[r2SCAN+rVV10] LiBaAlSb₂ [I4̄m2]: ρ = 4.97 g/cc, cohesive energy of the solid = 3.47 eV/atom
[r²SCAN] La₂Pt₂Sb [Cmmm]: calculated band gap = 0.0 eV
[HSE06] ScSiTe₃ [R3̄]: calculated Eg^dir = 1.68 eV
[r2SCAN+D4] Bi₂AlS₂Cl₅ [P1̄]: ρ = 4.28 g/cc, decomposition energy ΔEd (compound minus competing phases) = 16 meV/atom
[r²SCAN] RaBa₂Cl₆ [Immm]: optical dielectric constant calculated with r2SCAN = 2.76
[PBE] PrOI [P4/nmm] (remark: 4f levels left out): calculated Eg^dir = 3.97 eV
[r2SCAN+rVV10] NaGeBr3 [Cmc21]: calculated band gap = 2.7 eV
[PBE] BaPbV₂O₆ [Fm3̄m]: B0 = 172 GPa
[r2SCAN+rVV10] Ca₃AlSb₃ [Cmce]: ρ = 4.03 g/cc, decomposition energy ΔEd (compound minus competing phases) = 27 meV/atom, cohesive energy of the solid = 3.68 eV/atom [experimental value: Ca3AlSb3 (orthorhombic, Pnma): density 4.14 g/cm³ (calculated from X-ray cell)]
[r²SCAN] Gd₂CHF [P3m1]: calculated band gap = 1.2 eV
[r²SCAN] CuMnO(SO4) [C2/m]: ρ = 4.20 g/cc, decomposition energy ΔEd (compound minus competing phases) = 73 meV/atom, cohesive energy of the solid = 4.45 eV/atom
[r²SCAN] YOsB [Pnma], spin-paired calculation: volume per atom = 18 Å³/atom
[PBE] TaRh₂ [Pnma]: volume per atom = 15 Å³/atom
[r²SCAN] CsMnN [P4/nmm]: magnetization M = 0.0 μB/atom
[HSE06] calcium hafnate (CaHfO₃) [Cmcm]: calculated band gap = 4.7 eV
[r2SCAN+U] LiFeGe₂O₆ [C2/c]: maximum magnetic moment on an individual atom = 3.98 μ_B, spontaneous magnetization = 0.00 T, energy of the lowest non-ferromagnetic order relative to the ferromagnetic state = -10 meV per magnetic atom [experimental value: LiFeGe2O6 (P21/c): ordered moment 4.48 μB (for Fe, at 1.5 K, by neutron diffraction)]
[r²SCAN] cubic potassium fluorosilicate: formation energy from the elements = -3.4 eV/atom [experimental value: formation enthalpy -2956 kJ/mol (298 K)]
[r²SCAN] NiFeSe₂ [P4/nmm]: ρ = 5.46 g/cc, cohesive energy of the solid = 3.91 eV/atom, total DOS at the Fermi energy = 0.548 per eV per atom
[r2SCAN+rVV10] Th2OCl [P-3m1] (remark: the magnetic order is undecided): maximum magnetic moment on an individual atom = 0.11 μ_B, spontaneous magnetization = 0.05 T, unsigned degree of spin polarisation at EF = 9 %
[HSE06] MgAl₂O(BO₃)₂ [P3̄1c]: calculated band gap = 6.8 eV
[PBEsol] Ti₂NbRu [P4/nmm]: ρ = 7.80 g/cc, total DOS at the Fermi energy = 1.01 per eV per atom
[HSE06] rhenium tetrachloride (ReCl₄) [Fdd2]: calculated band gap = 2.1 eV
[r2SCAN+U+rVV10] Ba₄FeCrO₄(CO₃)₂ [P1]: magnetization M = 0.0 μB/atom
[PBE] Li₁₄Al₂Si₃ [R3̄m]: formation energy from the elements = -0.2 eV/atom
[r²SCAN] Ca₂PtH₄ [I4/mmm]: volume per atom = 12 Å³/atom
[r²SCAN] CeMn4Al8 [I4/mmm]: volume per atom = 16 Å³/atom
[r²SCAN] In₃(PO₄)₂ [I4̄3d]: calculated band gap = 3.8 eV
[G0W0@r2SCAN] smithsonite (zinc carbonate), start: r²SCAN: minimum direct G0W0 band gap (r2SCAN starting point) = 7.92 eV, difference between the direct and fundamental band gaps (G0W0 from r2SCAN) = 1.01 eV
[PET-MAD, by classical dynamics] TaNiPt [Pbcm], temperature: 1600: mean linear thermal expansion coefficient from 300 to 1600 K by molecular dynamics with a universal interatomic potential = 10.0 ppm/K
[r²SCAN] NaRuO3 [R-3c]: maximum magnetic moment on an individual atom = 1.29 μ_B, spontaneous magnetization = 0.00 T, energy of the lowest non-ferromagnetic order relative to the ferromagnetic state = -172 meV per magnetic atom
[r2SCAN+rVV10] Sn₂TaO₂F₅ [C2/c], spin-paired calculation: volume per atom = 18 Å³/atom
[HSE06] LiSc₅S₈ [C2/m]: calculated band gap = 1.5 eV